Calculated properties

## Au3PO4 (P-3m1, #164)
DFT (LDA) results
density of states N(E) averaged over approximately E_F ± 0.4 eV: 0.520 states/eV per atom

## TiMoSiGe3 (C2, #5), -2.25% biaxial strain in the (010) plane, other dimensions held
DFT (PBEsol) results
remark: without LO-TO splitting
highest-frequency Γ mode without LO–TO splitting: 394 cm⁻¹

## CdAg2SiSe2Te2 (C2, #5)
DFT (PBEsol) results
computed direct band gap: 0.327 eV

## AlYMgGe2 (P3m1, #156)
PET-OMat-S (machine-learned potential) results
formation enthalpy: -0.48 eV/atom

## Y3Au2Ag (P4/mmm)
DFT (LDA) results
formation enthalpy: -0.70 eV/atom

## MoV3N4 (P-6m2, #187)
PET-OMAD-S (machine-learned potential) results
elastic tensor component C44: 229.8 GPa
Poisson's ratio (Hill): 0.207
longitudinal sound speed in the polycrystalline material: 9.398 km s⁻¹
aggregate shear-wave velocity V_S: 5.711 km s⁻¹
Debye temperature derived from elastic moduli: 912.0 K

## CuCo2Nb (P4/mmm, #123)
SevenNet-0 (machine-learned potential) results
remark: doubtful: it relaxed to a cell whose proportions differ from the given one's by over 8%; without LO-TO splitting
highest-frequency Γ mode without LO–TO splitting: 217 cm⁻¹

## NbLi5O5 (C2/m, #12)
vdW-DF-cx results
formation enthalpy: -2.40 eV/atom

## In4AgCu (P4/mmm, #123)
DFT (r2SCAN) results
density of states N(E) averaged over approximately E_F ± 0.2 eV: 0.339 states/eV per atom

## 1T-silicon ditelluride
HSE06+D3(BJ) results
cell volume per atom: 25.4 Å3/atom

## Co2Nb (Immm, #71)
optB88-vdW results
cell volume per atom: 13.0 Å3/atom
experiment: Co2Nb (Fd-3m): volume 12.95 Å³/atom (diffraction)

## chalcopyrite CuGaSe2 (I-42d)
DFT (LDA) results
cell volume per atom: 21.1 Å3/atom
experiment: volume 21.76 Å³/atom (293 K, diffraction)